First-principles data

Tb3Fe5O12 (space group Ia-3d) by r²SCAN → lattice parameter a 12.372 Å; vs experiment: a = 12.45 Å (garnet)
sulvanite copper niobium sulfide (space group P-43m) by revPBE+D3 → lattice parameter a 5.351 Å; vs experiment: a = 5.5 Å (294 K, diffraction)
Heusler Fe2VSn by rVV10 → lattice parameter a 6.039 Å; vs experiment: a = 5.959 Å (diffraction)
aluminium triiodide (space group P2_1/c) by revPBE+D3 → lattice parameter a 9.463 Å, b lattice parameter 5.921 Å, unit-cell edge length c 11.759 Å, interaxial angle β 107.95 deg
iron(II) sulphate (space group Pnma) by r2SCAN+D3 (remark: D3 may have made this false) → lattice parameter a 8.701 Å, b lattice parameter 6.733 Å, unit-cell edge length c 4.770 Å; vs experiment: a = 8.704, b = 6.801, c = 4.787 Å (293 K, diffraction, on the paper's own axes)
CsCl-type thallium monoiodide (space group Pm-3m) by PBE → lattice parameter a 4.285 Å; vs experiment: a = 4.18 Å (CsCl type)
bcc elemental sodium by r²SCAN → lattice parameter a 4.217 Å; vs experiment: a = 4.29 Å (bcc, 298 K)
sulvanite copper niobium selenide by r2SCAN+D3 → lattice parameter a 5.602 Å; vs experiment: a = 5.654 Å (powder)
L21 Ni2HfAl by r²SCAN → lattice parameter a 6.042 Å; vs experiment: a = 6.08 Å
wolframite-type ferrous tungstate by PBE0 → lattice parameter a 4.752 Å, b lattice parameter 5.724 Å, unit-cell edge length c 4.966 Å, interaxial angle β 89.76 deg; vs experiment: a = 4.725, b = 5.696, c = 4.95 Å (neutron powder diffraction, on the paper's own axes)
Pb7Bi4Se13 (space group C2/m) by r2SCANh → lattice parameter a 14.163 Å, b lattice parameter 4.248 Å, unit-cell edge length c 23.872 Å, interaxial angle β 96.79 deg; vs experiment: a = 13.991, b = 4.262, c = 23.432 Å (300 K, on the paper's own axes)
Ti5Si3 (space group P63/mcm) by AM05 → lattice parameter a 7.400 Å, unit-cell edge length c 5.059 Å; vs experiment: a = 7.463, c = 5.165 Å (D8_8 (Mn5Si3 type))
Nd4InSbS9 (space group P43212) by PBEsol → lattice parameter a 10.031 Å, unit-cell edge length c 27.704 Å; vs experiment: a = 10.072, c = 27.829 Å (293 K, diffraction)
double perovskite Cs2NaFeCl6 (space group Fm-3m) by BEEF-vdW → lattice parameter a 10.621 Å; vs experiment: a = 10.278 Å (30 K, neutron powder diffraction)
Ba2B6O9(OH)4 (space group P2_1) by revTPSS → lattice parameter a 6.851 Å, b lattice parameter 8.749 Å, unit-cell edge length c 8.523 Å, interaxial angle β 100.89 deg
Ga2SnGeS6 (space group Fdd2) by r2SCAN0 → lattice parameter a 7.190 Å, b lattice parameter 45.585 Å, unit-cell edge length c 11.822 Å; vs experiment: a = 7.229, b = 45.366, c = 11.607 Å (298 K, diffraction, on the paper's own axes)